Simulation summary

PBE gives HoAu2 (space group I4/mmm) an average volume per atom of 21.0 Å^3/atom. In experiments on it, the volume is 20.15 Å³/atom (diffraction).
optB88-vdW predicts that AlMnCu$_2$ Heusler alloy (space group No. 225) has a spin moment per Mn atom of 3.34 μ_B. When it is measured, the ordered moment is 4 μB (Heusler, for Mn).
SCAN gives calcite (calcium carbonate) an a of 4.990 angstrom and a cell parameter along the c axis of 16.893 angstrom. Experiment gives CaCO3 (R-3c) a = 4.989, c = 17.08 Å (calcite, X-ray powder diffraction).
OFR2 gives B3 aluminum arsenide an orientation-averaged shear modulus G of 42.2 GPa, a polycrystalline elastic modulus E of 107 GPa, an orientation-averaged Poisson's ratio of 0.264, an elastic stiffness coefficient c$_{11}$ of 114 GPa, an elastic stiffness coefficient c$_{12}$ of 56.2 GPa and an elastic stiffness coefficient c$_{13}$ of 56.2 GPa. In experiments on it, the shear modulus is 42.4 GPa, the Young's modulus is 116 GPa, the Poisson's ratio is 0.27, the C11 is 120.5 GPa (cubic, 298 K) and the C12 is 57.2 GPa (zinc blende, 300 K).
LDA gives α-manganese sulphate a formation energy of -1.62 eV per atom. Experiment gives it a formation enthalpy of -254.6 kcal/mol (298 K, evaluated from literature data).
OFR2 gives B2 CoAl (space group Pm-3m) an orientation-averaged shear modulus G of 134 GPa, a polycrystalline elastic modulus E of 329 GPa, an orientation-averaged Poisson's ratio of 0.223, an elastic stiffness coefficient c$_{11}$ of 337 GPa, an elastic stiffness coefficient c$_{12}$ of 129 GPa and an elastic stiffness coefficient c$_{13}$ of 129 GPa. In experiments on CoAl (Pm-3m), the Young's modulus is 294 GPa (B2).
optB88-vdW gives B11 TiAu (space group P4/nmm) a formation energy of -0.46 eV per atom.
r2SCAN-L gives D8m Cr$_5$Si$_3$ a spin moment per Cr atom of 0.90 μ_B and a spin moment per Si atom of 0.00 μ_B.
rVV10 predicts that Mn$_3$Sm$_2$Sb$_4$S$_{12}$ (space group No. 12) (remark: 4f moments left out) has a spin moment per Mn atom of 4.06 μ_B.
vdW-DF2 predicts that V$_2$CAs MAX phase has an average volume per atom of 12.8 Å^3/atom.
revPBE predicts that TaYbBa$_2$O$_6$ (space group No. 225) has an average volume per atom of 15.5 Å^3/atom. Experimentally, it has a volume of 14.77 Å³/atom (diffraction).
RPBE gives stibnite (antimony(III) sulfide) (remark: it relaxed far from the starting structure; the highest polar mode's) a frequency of the q = 0 transverse optical mode of 343 cm^-1.
revPBE gives Ba$_6$Al$_4$B$_{14}$O$_{33}$ (space group No. 2) an a of 7.165 angstrom, a unit-cell parameter b of 14.281 angstrom, a cell parameter along the c axis of 14.990 angstrom, a unit-cell parameter α of 87.11 degrees, a β of 88.86 degrees and a unit cell angle ∠(a, b) of 84.38 degrees.
LDA predicts that NdPO4 (space group P21/c) has a formation energy of -3.34 eV per atom. Experiment gives it a formation enthalpy of -3.394 eV/atom (monazite, powder, 298.15 K, high temperature drop solution calorimetry).
PBE+D3 gives chalcopyrite ZGP (remark: the highest polar mode's) a frequency of the q = 0 transverse optical mode of 392 cm^-1.
HSE06 predicts that Sn$_2$Na$_3$ClF$_6$ (space group No. 167) has a formation energy of -2.44 eV per atom.
vdW-DF2 gives orthorhombic silicon phosphide an average volume per atom of 22.8 Å^3/atom. As measured, it has a volume of 20.64 Å³/atom (293 K, diffraction).
vdW-DF2 gives TiBe$_{12}$ (titanium beryllide) (space group No. 139) an elastic stiffness coefficient c$_{33}$ of 299 GPa, an elastic stiffness coefficient c$_{44}$ of 122 GPa and an elastic stiffness coefficient c$_{66}$ of 117 GPa.
PBE0 predicts that MnP-type cobalt monophosphide has a spin moment per Co atom of 0.38 μ_B.
vdW-DF-cx predicts that CsMnBr$_3$ (cesium manganese tribromide) (space group No. 194) has a bulk modulus B of 16 GPa.
r2SCAN predicts that rock-salt rubidium iodide (space group No. 225) has an orientation-averaged shear modulus G of 5.52 GPa, an elastic stiffness coefficient c$_{11}$ of 27.5 GPa, an elastic stiffness coefficient c$_{12}$ of 2.7 GPa, an elastic stiffness coefficient c$_{13}$ of 2.7 GPa and an elastic stiffness coefficient c$_{33}$ of 27.5 GPa. Experimentally, it has a shear modulus of 5.03 GPa, a C11 of 25.4 GPa (rock-salt) and a C12 of 3.58 GPa (single crystal, 240 K).
RPBE predicts that monoclinic gallium sesquisulfide (space group No. 9) has a calculated minimum direct band gap of 1.66 eV. Measurements on it find a band gap of 3.2 eV.
PBE0 predicts that KSbSe$_2$ (space group No. 2) has a calculated band gap E$_g$ of 2.55 eV.
optB88-vdW predicts that NaSi3BO8 (space group P-1) has an orientation-averaged shear modulus G of 48.3 GPa, a polycrystalline elastic modulus E of 120 GPa, an orientation-averaged Poisson's ratio of 0.238, an elastic stiffness coefficient c$_{11}$ of 216 GPa, an elastic stiffness coefficient c$_{12}$ of 15.1 GPa and an elastic stiffness coefficient c$_{13}$ of 50.4 GPa.